Calculated properties

DFT-r2SCAN run on GeSe2S [No. 14] finished: mean atomic volume = 27.5 Å3/atom
DFT-HSE06 run on La2Si2O7 [No. 12] finished: mean atomic volume = 14.7 Å3/atom [experimental value: La2Si2O7 (P-1): volume = 13.17 Å³/atom (diffraction)]